Simulation summary

1. γ-silicon nitride: HSE06 lattice constant a 7.711 Å; vs experimental value: a = 7.8 Å (γ, powder, X-ray diffraction)
2. MgLaNi4 in F-43m, Zn substituting for Mg, 1 in 4: r2SCAN lattice constant a 7.056 Å, mean distance from the doped site to its 16 nearest neighbours 2.947 Å, change in volume per atom -0.815 %
3. orthorhombic CdP₂ (cadmium diphosphide) in Pna2₁: r2SCAN lattice constant a 9.935 Å, lattice constant b 5.432 Å, lattice constant c 5.201 Å; vs experimental value: a = 9.9, b = 5.408, c = 5.171 Å (diffraction, on the paper's own axes)
4. Th3P4-type hafnium(IV) nitride, point defect Zn(Hf), 16.7% Zn: r2SCAN lattice constant a 6.693 Å, mean distance from the doped site to its 8 nearest neighbours 2.379 Å, change in volume per atom -0.698 %
5. rhombohedral InAlTe₃ in R3m, point defect Hg(Al), 1 in 7: r²SCAN+rVV10 lattice constant a 4.195 Å, lattice constant c 29.96 Å, mean distance from the doped site to its 6 nearest neighbours 3.332 Å, change in volume per atom 4.750 %
6. delafossite silver gallium oxide in R3̄m, point defect Te(Ga), 1 in 13: r2SCAN lattice constant a 3.015 Å, lattice constant c 18.86 Å, mean distance from the doped site to its 6 nearest neighbours 2.159 Å, change in volume per atom 3.344 %
7. rhombohedral Sb₂Se₂Te in R3m, point defect Ga(Sb) (next to 6 Se), 1 in 14: r²SCAN+rVV10 lattice constant a 4.093 Å, lattice constant c 29.55 Å, mean distance from the doped site to its 6 nearest neighbours 2.678 Å, change in volume per atom -1.247 %
8. orthorhombic Ba₄GeP in Fddd: PBEsol lattice constant a 10.89 Å, lattice constant b 10.92 Å, lattice constant c 15.43 Å
9. HfTi4C5 in I4/m, Sc substituting for Ti, 1 in 12: r2SCAN lattice constant a 6.984 Å, lattice constant c 4.424 Å, mean distance from the doped site to its 6 nearest neighbours 2.263 Å, change in volume per atom 1.371 %
10. Ti2MoNi9 in P4/mmm: r2SCAN lattice constant a 3.578 Å, lattice constant c 10.79 Å
11. orthorhombic ScAgZrSe₄ in Imma, point defect Te(Se) (next to 1 Ag, 2 Sc and 1 Zr), 1 in 32: r2SCAN lattice constant a 7.936 Å, lattice constant b 7.984 Å, lattice constant c 11.26 Å, mean distance from the doped site to its 4 nearest neighbours 2.845 Å, change in volume per atom 0.673 %
12. Mo8P5 in Pm: r2SCAN lattice constant a 6.537 Å, lattice constant b 3.202 Å, lattice constant c 9.415 Å
13. HoNiBi in F-43m: PBEsol lattice constant a 6.398 Å, density 10.97 g/cm³, mean distance to the nearest neighbour 2.770 Å, shortest distance between two atoms 2.770 Å; vs experimental value: a = 6.391 Å (polycrystal, powder X-ray diffraction)
14. Hg3Zn3SeTe5 in Pm, Cd substituting for Hg (site 2 of 3), 1 in 6: r2SCAN lattice constant a 6.274 Å, lattice constant b 4.428 Å, lattice constant c 13.28 Å, mean distance from the doped site to its 4 nearest neighbours 2.805 Å, change in volume per atom -0.042 %
15. CoAgAl2 in P-3m1: PBEsol lattice constant a 2.823 Å, lattice constant c 8.124 Å
16. tetragonal LaPt₂Zn₂ in I4/mmm, point defect Cd(Zn), 1 in 10: r2SCAN lattice constant a 4.038 Å, lattice constant c 12.05 Å, mean distance from the doped site to its 8 nearest neighbours 2.807 Å, change in volume per atom 1.266 %
17. HfPt₄S₂Se₈, point defect Br(Se) (site 6 of 8) in a sheet, 1 in 16: r2SCAN lattice constant a 3.689 Å, lattice constant b 15.70 Å, height between the outermost atoms 3.501 Å, mean distance from the doped site to its 3 nearest neighbours 2.760 Å, change in area per atom -0.090 %
18. MgMnSn4 in Fmmm, Fe substituting for Mn, 1 in 4: PBEsol lattice constant a 9.473 Å, lattice constant b 9.468 Å, lattice constant c 11.25 Å, mean distance from the doped site to its 10 nearest neighbours 2.796 Å, change in volume per atom -1.614 %
19. tetragonal Ti₇Bi in I4/mmm, point defect Nb(Ti) (next to 4 Bi and 8 Ti), 1 in 28: r2SCAN lattice constant a 4.088 Å, lattice constant c 17.38 Å, mean distance from the doped site to its 12 nearest neighbours 3.028 Å, change in volume per atom 0.119 %
20. tetragonal LaSc₂Ni in P4/mmm, point defect Mn(Ni), 1 in 8: r2SCAN lattice constant a 3.255 Å, lattice constant c 8.630 Å, mean distance from the doped site to its 8 nearest neighbours 2.717 Å, change in volume per atom 0.060 %
21. trigonal Hf₂TiC₃ in P3̄m1, point defect Si(C) (site 3 of 4), 1 in 24: r2SCAN lattice constant a 3.237 Å, lattice constant c 15.82 Å, mean distance from the doped site to its 6 nearest neighbours 2.449 Å, change in volume per atom 2.043 %
22. Na2GaI3 in Immm, S substituting for I (site 2 of 2), 1 in 27: r2SCAN lattice constant a 4.588 Å, lattice constant b 6.429 Å, lattice constant c 13.81 Å, mean distance from the doped site to its 6 nearest neighbours 2.881 Å, change in volume per atom -2.045 %
23. CaY3 in P-6m2: r2SCAN lattice constant a 3.686 Å, lattice constant c 12.03 Å, density 3.598 g/cm³, mean distance to the nearest neighbour 3.567 Å, shortest distance between two atoms 3.528 Å
24. trigonal Hf₄SnSe₈Te₂ in P3m1: r²SCAN+D3(BJ) lattice constant a 3.806 Å, lattice constant c 31.73 Å
25. monoclinic Bi₂InS₄Cl in C2/m: r2SCAN lattice constant a 12.53 Å, lattice constant b 3.916 Å, lattice constant c 8.852 Å
26. HfZr2Pd in P4/mmm: r2SCAN lattice constant a 3.277 Å, lattice constant c 7.620 Å
27. tetragonal Ti₅Te₄ in I4/m, point defect Sb(Ti) (12-fold site), 1 in 15: r2SCAN lattice constant a 10.38 Å, lattice constant c 3.659 Å, mean distance from the doped site to its 12 nearest neighbours 2.991 Å, change in volume per atom 0.974 %
28. triclinic Ta₂Sn₃SSe₉ in P1: r²SCAN+D3(BJ) lattice constant a 3.705 Å, lattice constant b 7.232 Å, lattice constant c 14.83 Å
29. trigonal Ca₃Al₃Si₂SbO₁₄ in P321: HSE06 lattice constant a 8.029 Å, lattice constant c 4.921 Å
30. orthorhombic iron disilicide, point defect Hf(Fe) (site 2 of 2), 1 in 16: HSE06 lattice constant a 9.932 Å, lattice constant b 7.719 Å, lattice constant c 7.735 Å, mean distance from the doped site to its 8 nearest neighbours 2.606 Å, change in volume per atom 2.554 %
31. AlB5N6 in C2: r2SCAN lattice constant a 8.345 Å, lattice constant b 3.755 Å, lattice constant c 5.300 Å
32. rhombohedral InGaZnO₄ (IGZO) in R3m, point defect Fe(In), 1 in 4: HSE06 lattice constant a 3.282 Å, lattice constant c 25.75 Å, mean distance from the doped site to its 6 nearest neighbours 2.077 Å, change in volume per atom -1.888 %